Formula & Symmetry & System & experiment & Theory & Remark & Result \\
\hline
C$_3$Si$_3$N$_8$ & Pm & - & - & PBE0@PBE & - & calculated widest band gap in the vicinity of the Fermi level 4.568 eV; calculated energy gap between occupied and unoccupied states 4.568 eV \\
Ga$_6$Te$_3$Se$_2$S & - & 2D form & - & PBE & - & mean nearest-neighbour distance 2.515 Å; vertical distance between the top and bottom atoms 4.944 Å; a 6.845 Å; average bond length from Se to its 3 closest atoms 2.556 Å; average bond length from S to its 3 closest atoms 2.427 Å \\
VTaC$_2$(11$\bar{2}$0) surface & R$\bar{3}$m & slab thickness = 9.2 Å & - & PBE & - & surface energy γ 3.13 J/m2 \\
alpha-Ga$_2$O$_3$ & R$\bar{3}$c & - & a = 4.981, c = 13.433 Å (295 K, powder X-ray diffraction) & PBEsol & - & a 5.005 Å; unit cell dimension c 13.46 Å \\
HfTiAs2Br2 & Pm, No. 6 & - & - & rVV10 & - & calculated band gap E$_g$ 0.93 eV \\
GeSi2N4 & P21/m & Sb substituting for Si (site 1 of 2), 25% Sb & - & r2SCAN & - & total spin magnetic moment of the cell 1 μB; largest atomic spin magnetic moment 0.301 μB \\
4H-SiC & - & neutral Si antisite on the C site (Si$_\text{C}$) (site 2 of 2), 32-atom host supercell & undoped SiC (4H, P63mc): band gap 3.26 eV (below 5 K) & HSE06@PBE & - & calculated widest band gap in the vicinity of the Fermi level 1.356 eV; calculated energy gap between occupied and unoccupied states 1.356 eV \\
hexagonal Y$_2$O$_3$(11$\bar{2}$0) surface & P$\bar{3}$m1 & slab thickness = 9.2 Å & bulk Y2O3 (cubic, Ia-3): band gap 5.6 eV & PBE & - & calculated direct band gap 2.670 eV \\
B2 RuAl(110) surface & - & slab thickness = 6.3 Å & - & PBEsol & - & vacuum work function 4.78 eV \\
wurtzite MgTe & - & neutral interstitial H (H$_\text{i}$), 36-atom cell, Te-rich growth conditions & - & r2SCAN & - & defect formation enthalpy ΔH$_f$ 2.41 eV \\
RhPtCo3Al10 & Pm & neutral Pt-on-Co antisite (next to 8 Al, 1 Co and 1 Rh), 30-atom cell, from the pure elements & - & PBEsol & - & defect formation enthalpy ΔH$_f$ -0.60 eV \\
TiSiO$_4$(100) surface & C2/m & slab thickness = 13.3 Å & - & PBE & - & electron affinity 4.39 eV \\
NiRu & P4/mmm & (110) surface, 5.4 Å film & - & r2SCAN & doubtful: it includes the strain energy of another functional's geometry & surface energy γ 2.82 J/m2 \\
Mg$_3$RuC$_4$(100) surface & Immm & slab thickness = 8.5 Å & - & PW91 & - & vacuum work function 3.76 eV \\
BiSb$_7$Te$_3$Se$_3$ & Cm & - & - & PBE & - & crystal density 6.311 g/cc; mean nearest-neighbour distance 2.932 Å; a 27.95 Å; b-axis length 4.288 Å; unit cell dimension c 7.410 Å; β (conventional cell) 95.10 degrees \\
Ga$_2$AlN$_3$(010) surface & Immm & slab thickness = 6.2 Å & - & LDA & - & electron affinity 4.49 eV \\
In4AsP2Sb & I-42m & - & - & GFN1-xTB (tight binding) & - & volume 28.6 Å^3/atom \\
HfPtSi$_2$ & Pmc2$_1$ & substitutional Au on the Pt site (Au$_\text{Pt}$), with 12.5% gold and -1.2% equibiaxial strain parallel to (010) in the ordered crystal's frame & - & PBE & - & a 3.120 Å; b-axis length 6.927 Å; unit cell dimension c 6.082 Å; average distance from the dopant site to its 6 nearest neighbors 2.621 Å; per-atom volume change ΔV/V$_0$ 0.374 % \\
TiNbRu$_2$(110) surface & Fm$\bar{3}$m & slab thickness = 6.6 Å & - & PBEsol & - & vacuum work function 4.59 eV \\
ordered Ta$_{0.5}$Nb$_{0.5}$P(100) surface & Imm2 & slab thickness = 6.6 Å & - & PBEsol & - & mean nearest-neighbour distance 2.446 Å; vertical distance between the film's topmost and bottommost nuclei 5.226 Å; shortest interatomic distance 2.383 Å \\
2H-WTe2 & P63/mmc & sheet, 2 layers & - & optB88-vdW & - & ionization energy 4.72 eV \\
GaAlNP & P3m1 & - & - & RPBE & doubtful: it includes the strain energy of another functional's geometry & ΔH$_f$ -0.39 eV/atom \\
PdSe2 & Pa-3 & - & - & PBEsol & - & ΔH$_f$ -0.30 eV/atom \\
ordered SrZr$_{0.5}$Ti$_{0.5}$O$_3$ & I4/m & substitutional N on the O site (N$_\text{O}$) (6-fold site), 1-in-18 replacement & - & r2SCAN & - & a 5.652 Å; unit cell dimension c 8.168 Å; average distance from the dopant site to its 2 nearest neighbors 2.074 Å; per-atom volume change ΔV/V$_0$ 0.710 % \\
ordered Ge$_{0.2}$Si$_{0.8}$ & Cm & substitutional Mg on the Si site (Mg$_\text{Si}$) (site 1 of 8), 1-in-24 replacement & - & PBE & - & a 6.812 Å; b-axis length 3.935 Å; unit cell dimension c 16.12 Å; average distance from the dopant site to its 4 nearest neighbors 2.575 Å; per-atom volume change ΔV/V$_0$ 1.942 % \\
LaSi$_2$TaO$_8$ & I$\bar{4}$m2 & - & - & MACE-MPA-0 (machine-learned potential) & - & volume 12.1 Å^3/atom \\
AlAs & - & neutral As vacancy (V$_\text{As}$), 32-atom host supercell & - & PBEsol+D3(BJ) & - & total spin magnetic moment of the cell 0.926 μB; largest atomic spin magnetic moment 0.157 μB \\
L12 Au3Ni & Pm-3m & - & - & EAM (force field) & - & volume 15.6 Å^3/atom \\
orthorhombic Bi$_2$Se$_3$ & Pnma & 2D form, 2 monolayers & - & r2SCAN+D4 & - & ionization energy 5.50 eV \\
Ga$_2$AsBi & R3m & substitutional Te on the As site (Te$_\text{As}$), 1-in-13 replacement & - & LDA & - & energy of substitution 0.22 eV \\
GeSi$_4$C(010) surface & Imm2 & slab thickness = 3.7 Å & - & PBEsol & - & calculated band gap E$_g$ 0.00 eV \\
K4BrCl3 & Pm-3m & - & - & r2SCAN & - & calculated band gap E$_g$ 5.57 eV \\